Calculated properties

| formula | space group | method | remark | result | experimental value |
|---|---|---|---|---|---|
| Ta2Cr3Ge | P63/mmc | the RPA on formation and cohesion (on r2SCAN's orbitals) | - | RPA-calculated E_form -0.30 eV atom⁻¹; cohesive energy E_coh from ACFDT-RPA 5.45 eV atom⁻¹ | - |
| cubic CdS(110)/CaS(100) heterojunction | - | r2SCAN+rVV10 with HSE06 band edges | - | valence band step from CaS to CdS 0.379 eV; conduction band step from CaS to CdS -0.907 eV | - |
| magnesium sulfide MgS | F-43m | r2SCAN | - | compression modulus 60 GPa | MgS (Fm-3m): bulk modulus 78.9 GPa (powder, high-pressure equation of state) |
| amorphous ZrO2 with a Pt3Mg overlayer | - | r2SCAN | a learned potential made the glass | Φm,vac (separated metal slab) 4.03 eV; work of separation W_sep without relaxation 2.24 J/m^2 | - |
| P63/mmc C(0001) on Pm-3m K3OI(100) | - | r2SCAN+rVV10 with HSE06 band edges | this method failed a lab check: a barrier's change between two metals on one substrate | barrier height ΦBn 1.65 eV; barrier height ΦBp 0.703 eV | - |
| MgGeN2(010)/ZnO(11-20) heterojunction | - | r2SCAN+rVV10 with HSE06 band edges | - | valence band step from ZnO to MgGeN2 0.206 eV; conduction band step from ZnO to MgGeN2 1.85 eV | - |
| P63/mmc Ti(10-10) on I-42d AgGaTe2(110) | - | r2SCAN+rVV10 | - | shortest nearest-neighbor distance across the interface 2.42 angstrom; interfacial dipole shift -0.540 eV | - |
| tetragonal ZrO2(100)/Ba2ZrS4(001) interface, lattice match 2 | - | r2SCAN+rVV10 | - | work of separation 0.698 J/m^2; shortest nearest-neighbor distance across the interface 2.63 angstrom; interfacial dipole shift 0.563 eV | - |
| YOF(0001)/hexagonal MoS2(0001) interface | - | r2SCAN+rVV10 | - | work of separation 0.274 J/m^2; shortest nearest-neighbor distance across the interface 3.00 angstrom; interfacial dipole shift -0.0207 eV | - |
| Pnma MoO3(100) on Cmcm Al2TiO5(010) | - | r2SCAN+rVV10 | - | work of separation 0.253 J/m^2; shortest nearest-neighbor distance across the interface 2.65 angstrom; interfacial dipole shift 0.0138 eV | - |
| ε-GaSe(0001)/Si(111) heterojunction, lattice match 2 | - | r2SCAN+rVV10 with HSE06 band edges | - | valence band step from Si to GaSe -0.504 eV; conduction band step from Si to GaSe 0.161 eV | the interface of Si with GaSe: valence band offset 0.74 eV (in size, amorphous Si on cleaved GaSe, photoemission), conduction band offset 0.2 eV (in size, amorphous Si on cleaved GaSe, photoemission) |
| manganese iron boride MnFeB2 | I41md | r2SCAN | - | elastic shear modulus 184 GPa; Young's modulus (Y) 441 GPa | - |